According to vdW-DF-C09, Sn2Zn2SeTe3 in #156 (remark: doubtful: it includes the strain energy of another functional's geometry) has a formation energy of -0.11 eV/atom.

According to MACE-MPA-0 (machine-learned potential), Sr2TiPtO6 in #127 has a formation energy of -2.47 eV/atom.

At the DFT (r2SCAN) level, ZrAuSn in #194 shows a formation energy of -0.47 eV/atom.

According to SevenNet-l3i5 (machine-learned potential), cubic K2LiAlH6 has a formation energy of -0.26 eV/atom.

At the DFT (r2SCAN) level, Ag2HfTeO6 in #225 shows a formation energy of -1.66 eV/atom.

At the DFT-PBEsol level, La3Cu4Ga4 in #217 shows a formation energy of -0.42 eV/atom.

According to AM05, V3Cr3Ge2 in #25 (remark: doubtful: it includes the strain energy of another functional's geometry) has a formation energy of -0.34 eV/atom.

At the DFT (r2SCAN) level, InGaP2 in Cmmm shows a formation energy of 0.32 eV/atom.

According to hybrid DFT (HSE06), W3VCrN5 in #160 (remark: not the ground state) has a formation energy of -0.29 eV/atom.

At the DFT (LDA) level, Ti2CoAl5 in #123 (remark: doubtful) shows a formation energy of -0.45 eV/atom.

According to DFT-PBEsol, Zr3Pt4Ge4 in Immm has a formation energy of -0.87 eV/atom.

At the DFT-PBEsol level, TaMoCN in #166 shows a formation energy of -0.52 eV/atom.

At the hybrid DFT (HSE06) level, TaWMo4CuIr in #25 shows a formation energy of 0.05 eV/atom.

According to r2SCAN+rVV10, ruthenium dioxide in #136 (remark: doubtful: it includes the strain energy of another functional's geometry) has a formation energy of -1.25 eV/atom. Measurements on it find a formation enthalpy of -305.1 kJ/mol (298 K, Kubaschewski thermochemical tables).

At the HSE06+D3(BJ) level, HfSn2S2Se4 in #156 (remark: doubtful: it includes the strain energy of another functional's geometry) shows a formation energy of -0.87 eV/atom.

At the DFT-PBEsol level, Zr4InSiC2 in #187 shows a formation energy of -0.82 eV/atom.